crystal; symmetry; case; method; remark; result; lab value
MnP-type NiSi; Pnma; -; DFT (PBE); -; "lattice constant a 5.190 Å; unit-cell edge length b 3.350 Å; c-axis lattice parameter 5.623 Å; ρ_calc 5.896 g/cm3; average nearest-neighbor distance 2.288 Å; separation of the closest pair of atoms 2.288 Å"; a = 5.173, b = 3.338, c = 5.605 Å (diffraction, on the paper's own axes), density 5.86 g/cm³ (B31 (MnP type))
Ag2O2Pb; C2/c; Mg(Ag) center (6-fold site), 12.5% Mg doping; DFT (PBE); -; "lattice constant a 8.816 Å; unit-cell edge length b 9.193 Å; c-axis lattice parameter 6.247 Å; avg. dopant–NN distance (2 neighbors) 1.925 Å; atomic volume change ΔΩ/Ω0 -0.137 %"; -
Sr3Ca2O5; C2/m; -; DFT-LDA; -; "lattice constant a 11.55 Å; unit-cell edge length b 3.485 Å; c-axis lattice parameter 8.564 Å"; -
BiGeSbTe4; P2_1/m; -; rev-vdW-DF2; -; "lattice constant a 7.504 Å; unit-cell edge length b 4.323 Å; c-axis lattice parameter 13.95 Å; ρ_calc 6.817 g/cm3; average nearest-neighbor distance 2.989 Å; ∠(a, c) of the conventional cell 100.4 degrees"; -
InSbNi2O6; R3; -; DFT (PBE); not the ground state; "lattice constant a 5.289 Å; c-axis lattice parameter 14.17 Å"; a = 5.216, c = 14.014 Å (ordered corundum derivative (Ni3TeO6 type), powder, hexagonal setting, quoted from earlier experiment)
CdMgS2; P3m1; Se(S) center (next to 1 Cd and 3 Mg), 1 out of 18; DFT (r2SCAN); -; "lattice constant a 4.102 Å; c-axis lattice parameter 6.642 Å; avg. dopant–NN distance (4 neighbors) 2.583 Å; atomic volume change ΔΩ/Ω0 0.784 %"; -
AlGa3P4; P-4m2; Si(P) center (next to 4 Ga), 1 out of 16; DFT (r2SCAN); -; "lattice constant a 3.852 Å; c-axis lattice parameter 11.02 Å; avg. dopant–NN distance (4 neighbors) 2.394 Å; atomic volume change ΔΩ/Ω0 0.546 %"; -
SiGe; Imm2; C substituting for Ge, under -1.2% of biaxial strain in the (110) plane, 1 in 16; DFT (PBE); -; "lattice constant a 3.921 Å; unit-cell edge length b 3.906 Å; c-axis lattice parameter 5.545 Å; avg. dopant–NN distance (4 neighbors) 2.018 Å; atomic volume change ΔΩ/Ω0 -2.133 %"; -
CdMg2O4Zn; P4/mmm; -; DFT (r2SCAN); -; "lattice constant a 4.396 Å; c-axis lattice parameter 4.399 Å"; -
MnSe3Ti; P1; -; r2SCAN+rVV10; -; "lattice constant a 3.555 Å; unit-cell edge length b 3.662 Å; c-axis lattice parameter 9.544 Å"; -
Li2S; Immm; P substituting for S, under +3.6% of biaxial strain in the (110) plane, 1 in 8; DFT (PBE); -; "lattice constant a 3.995 Å; unit-cell edge length b 4.177 Å; c-axis lattice parameter 5.907 Å; avg. dopant–NN distance (8 neighbors) 2.559 Å; atomic volume change ΔΩ/Ω0 -0.047 %"; -
Mo2S3Te; P-6m2; Sb(Te) center, 1 out of 6; PBE+D3(BJ); -; "lattice constant a 3.208 Å; c-axis lattice parameter 25.13 Å; avg. dopant–NN distance (3 neighbors) 2.780 Å; atomic volume change ΔΩ/Ω0 -0.631 %"; -
Co3Ir; Cmmm; Zn(Co) center (next to 8 Co and 4 Ir), 16.7% Zn doping; DFT (PBEsol); -; "lattice constant a 5.094 Å; unit-cell edge length b 7.130 Å; c-axis lattice parameter 2.590 Å; avg. dopant–NN distance (12 neighbors) 2.553 Å; atomic volume change ΔΩ/Ω0 2.484 %"; -
GeSi3; Imm2; C(Ge) center, 1 out of 8; DFT (r2SCAN); -; "lattice constant a 3.817 Å; unit-cell edge length b 12.60 Å; c-axis lattice parameter 6.609 Å; avg. dopant–NN distance (4 neighbors) 2.047 Å; atomic volume change ΔΩ/Ω0 -4.039 %"; -
WMoS4; Cm; -; PBE+D3(BJ); -; "lattice constant a 12.15 Å; unit-cell edge length b 3.155 Å; c-axis lattice parameter 5.466 Å; ρ_calc 6.541 g/cm3; average nearest-neighbor distance 2.402 Å; ∠(a, c) of the conventional cell 98.63 degrees"; -
GeSi3Sn2; P3m1; -; DFT (PBE); -; "lattice constant a 4.178 Å; c-axis lattice parameter 10.29 Å; ρ_calc 4.208 g/cm3; average nearest-neighbor distance 2.505 Å; closest contact distance among atoms other than hydrogen 2.409 Å"; -
CaGaN; P4/nmm; Mg substituting for Ca, 1 in 8; DFT (PBE); -; "lattice constant a 3.550 Å; c-axis lattice parameter 7.544 Å; avg. dopant–NN distance (5 neighbors) 2.397 Å; atomic volume change ΔΩ/Ω0 -2.340 %"; -
GeSb2Te4; R3m; Si(Sb) center (site 1 of 2), 1 out of 8; rev-vdW-DF2; -; "lattice constant a 4.230 Å; c-axis lattice parameter 41.38 Å; avg. dopant–NN distance (6 neighbors) 2.978 Å; atomic volume change ΔΩ/Ω0 -1.995 %"; -
Al3GaIn2Sb6; Cm; -; DFT (r2SCAN); -; "lattice constant a 14.75 Å; unit-cell edge length b 4.453 Å; c-axis lattice parameter 12.60 Å; ρ_calc 4.926 g/cm3; average nearest-neighbor distance 2.691 Å; ∠(a, c) of the conventional cell 115.2 degrees"; -
Janus SSeSn; -; +0.8% biaxial strain in the (0001) plane; PBE+D3(BJ); -; "lattice constant a 3.784 Å; c-axis lattice parameter 5.840 Å"; -
N3NbZr2; P-3m1; F(N) center (next to 6 Zr), 1 out of 12; DFT (PBE); -; "lattice constant a 3.232 Å; c-axis lattice parameter 7.850 Å; avg. dopant–NN distance (6 neighbors) 2.459 Å; atomic volume change ΔΩ/Ω0 1.559 %"; -
zinc-blende CHf; -; -; DFT (r2SCAN); -; lattice constant a 5.021 Å; -
MoNTa; P4/nmm; -; DFT (PBE); -; "lattice constant a 3.094 Å; c-axis lattice parameter 7.842 Å; ρ_calc 12.87 g/cm3; average nearest-neighbor distance 2.194 Å; separation of the closest pair of atoms 2.185 Å"; a = 3.081, c = 7.8 Å (Z phase, filled θ-CuTi type)
InGaSe2; P3m1; Pb substituting for Ga (site 2 of 2), 1 in 8; PBE+D3(BJ); -; "lattice constant a 3.946 Å; c-axis lattice parameter 16.26 Å; avg. dopant–NN distance (4 neighbors) 2.845 Å; atomic volume change ΔΩ/Ω0 2.478 %"; -
B2AlAsSb2; P3m1; Bi substituting for Sb (4-fold site), 1 in 8; DFT (PBEsol); -; "lattice constant a 3.809 Å; c-axis lattice parameter 9.490 Å; avg. dopant–NN distance (4 neighbors) 2.370 Å; atomic volume change ΔΩ/Ω0 1.000 %"; -
HfN2W; P-6m2; -; DFT (PBE); -; "lattice constant a 2.947 Å; c-axis lattice parameter 5.908 Å"; -
CaGe2; P-3m1; -; DFT (PBE); -; "lattice constant a 4.071 Å; c-axis lattice parameter 4.954 Å; ρ_calc 4.328 g/cm3; average nearest-neighbor distance 2.735 Å; separation of the closest pair of atoms 2.574 Å"; -
SSb2SeTe; P2/m; Al(Sb) center (next to 2 S, 1 Se and 3 Te), 1 out of 16; PBE+D3(BJ); -; "lattice constant a 6.995 Å; unit-cell edge length b 4.052 Å; c-axis lattice parameter 9.765 Å; avg. dopant–NN distance (6 neighbors) 2.706 Å; atomic volume change ΔΩ/Ω0 -0.735 %"; -
Ga2AlAs3; P3m1; -; DFT (PBE); -; "lattice constant a 4.063 Å; c-axis lattice parameter 9.932 Å"; -
CO2Ti2; I-4m2; N(C) center, 1 out of 5; PBE+D3(BJ); -; "lattice constant a 3.264 Å; c-axis lattice parameter 11.52 Å; avg. dopant–NN distance (4 neighbors) 2.011 Å; atomic volume change ΔΩ/Ω0 -2.259 %"; -
CuLiPd2; Fm-3m; -; DFT (PBE); -; lattice constant a 6.010 Å; -
Al2Ga3InN6; P3m1; -; DFT (PBE); -; "lattice constant a 3.242 Å; c-axis lattice parameter 15.89 Å"; -